Computed values

alpha-PbO2-type GeO2, sheared by +3% between the [010] and [100] axes; r²SCAN+D3(BJ)-ATM; lowest optical phonon at the zone centre (negative if imaginary): 198.5 cm⁻¹; mean electronic relative permittivity: 4.090; long-wavelength refractive index (mean over directions): 2.022 [experimental value: unstrained GeO2 (P42/mnm): electronic permittivity 4.1 (in the basal plane); unstrained GeO2 (crystalline, 4-coordinated Ge, P3121): refractive index 1.708 (at 589 nm, mean over crystal directions if anisotropic)]
AgHgBiF6 (No. 143); SevenNet-l3i5 (machine-learned potential); lowest optical phonon at the zone centre (negative if imaginary): 25.41 cm⁻¹
Ca3SeC3 (No. 187), -1.5% axial strain in the [0001] direction; PBEsol; lowest optical phonon at the zone centre (negative if imaginary): 80.04 cm⁻¹
LuTeCl (P4/nmm); PBEsol+U; lowest optical phonon at the zone centre (negative if imaginary): 63.65 cm⁻¹
RbCdPBr3Cl3 (No. 1); PET-OMAD-S (machine-learned potential); lowest optical phonon at the zone centre (negative if imaginary): 21.08 cm⁻¹
Cs3KRb2Au3I3 (No. 8); r²SCAN+D3(BJ); lowest optical phonon at the zone centre (negative if imaginary): 27.87 cm⁻¹; mean electronic relative permittivity: 3.175; long-wavelength refractive index (mean over directions): 1.782
ordered Sr0.5Ca0.5O (No. 166); r²SCAN; lowest optical phonon at the zone centre (negative if imaginary): 142.2 cm⁻¹; mean lattice thermal conductivity at 300 K: 9.093 W/(m K); lattice thermal conductivity across the c axis at 300 K: 9.279 W/(m K); lattice thermal conductivity along the c axis at 300 K: 8.720 W/(m K); mean lattice thermal conductivity at 300 K with a single isotope of each element: 9.164 W/(m K)
Pt2NiGa (No. 123), sheared by +4.5% between the [001] and [100] axes; MACE-MPA-0 (machine-learned potential); lowest optical phonon at the zone centre (negative if imaginary): 80.44 cm⁻¹